Simulation summary

Q: What does HSE06 hybrid DFT give for MgNiGaO₄ (magnesium nickel gallium oxide) (No. 74)?
A: The net magnetic moment μ is 0.14 μ_B/atom.

Task: estimate the r2SCAN meta-GGA result for intermetallic Co₂RuNi₂Al₅ (No. 99) (under uniaxial strain of -1.5% in the [001] direction).
Answer: net magnetic moment μ 0.08 μ_B/atom

Task: estimate the r2SCAN meta-GGA result for NpCuNO (No. 129).
Answer: net magnetic moment μ 0.75 μ_B/atom

Task: estimate the v2-sregTM result for ErSH (No. 187).
Answer: net magnetic moment μ 1.00 μ_B/atom

Q: What does DFT (PBEsol) give for Co₅B₂ (cobalt boride) (No. 15)?
A: The net magnetic moment μ is 0.72 μ_B/atom.

Task: estimate the r2SCAN meta-GGA result for CoTiVO4 (Cm).
Answer: net magnetic moment μ 0.00 μ_B/atom

Q: What does vdW-DF2 give for Hf₂Fe₆B (hafnium iron boride) (No. 225)?
A: The net magnetic moment μ is 0.55 μ_B/atom.

Q: What does DFT-LDA give for L12 Fe₃Pt (+1% (111) biaxial strain, out-of-plane dimension fixed)?
A: The net magnetic moment μ is 2.07 μ_B/atom.
Experiment gives unstrained Fe0.75Pt0.25 (Pm-3m) a saturation moment per atom of 2.15 μB.

Q: What does r2SCAN meta-GGA give for intermetallic CoPt₇ (No. 139) (+1.6% (001) biaxial strain, out-of-plane dimension fixed)?
A: The net magnetic moment μ is 0.49 μ_B/atom.

Task: estimate the r2SCAN+rVV10 result for intermetallic HfZrIrCo (No. 216) (remark: not the ground state).
Answer: net magnetic moment μ 0.44 μ_B/atom

Task: estimate the AM05 result for CsRb₂MnO₄ (cesium rubidium manganese oxide) (No. 121) (at p = 0.5 GPa).
Answer: net magnetic moment μ 0.25 μ_B/atom

Q: What does HSE06 hybrid DFT give for Eu3Mg4Y (P4/mmm)?
A: The net magnetic moment μ is 2.79 μ_B/atom.

Task: estimate the PBEsol+SOC result for Ba3FeSn2O9 (P-3m1).
Answer: net magnetic moment μ 0.27 μ_B/atom

Q: What does PBEsol+SOC give for intermetallic PuGa (No. 139)?
A: The net magnetic moment μ is 2.48 μ_B/atom.

Task: estimate the TASK result for TiMoZrS₃Se₃ (No. 146).
Answer: net magnetic moment μ 0.22 μ_B/atom

Task: estimate the r2SCAN meta-GGA result for intermetallic PtCo₂ (No. 227) (↑↑↓↓ spin order).
Answer: net magnetic moment μ 0.00 μ_B/atom

Task: estimate the HSE06 hybrid DFT result for FeRh₂S₄ (iron rhodium sulfide) (No. 2) (under uniaxial strain of -1% in the [001] direction).
Answer: net magnetic moment μ 0.00 μ_B/atom

Q: What does r2SCAN meta-GGA give for intermetallic TaCo₂Ni (No. 119) (applied [100]–[001] shear of +3%)?
A: The net magnetic moment μ is 0.52 μ_B/atom.

Q: What does DFT (PBE) give for Nb8Co2PdSb4 (I-42m)?
A: The net magnetic moment μ is 0.00 μ_B/atom.

Task: estimate the DFT (PBEsol) result for intermetallic Fe₁₂NiPd₃ (No. 221) (at the lattice parameters of Fe₁₂Co₃Ni).
Answer: net magnetic moment μ 2.03 μ_B/atom

Q: What does DFT (PBEsol) give for CsMnFeCl₆ (cesium manganese iron chloride) (No. 149) (remark: not the ground state)?
A: The net magnetic moment μ is 1.03 μ_B/atom.

Task: estimate the r2SCAN meta-GGA result for MnIr₄Ge₆ (manganese iridium germanide) (No. 121) (remark: not the ground state).
Answer: net magnetic moment μ 0.43 μ_B/atom

Task: estimate the r2SCAN meta-GGA result for Ta3NbW2Co2 (Pmm2) (on the lattice of Ta3NbW2Ru2).
Answer: net magnetic moment μ 0.32 μ_B/atom

Q: What does DFT (PBEsol) give for RuCrAs₂ (ruthenium chromium arsenide) (No. 26)?
A: The net magnetic moment μ is 0.58 μ_B/atom.